Computed values

Formula; Space group; experiment; Method; Volume [Å³ per atom]
orthorhombic KCN; Pmmn, orthorhombic; -; DFT-PBE; 24
MoCdTeO6; P-42_1m, tetragonal; volume = 14.05 Å³/atom (diffraction); BLYP; 16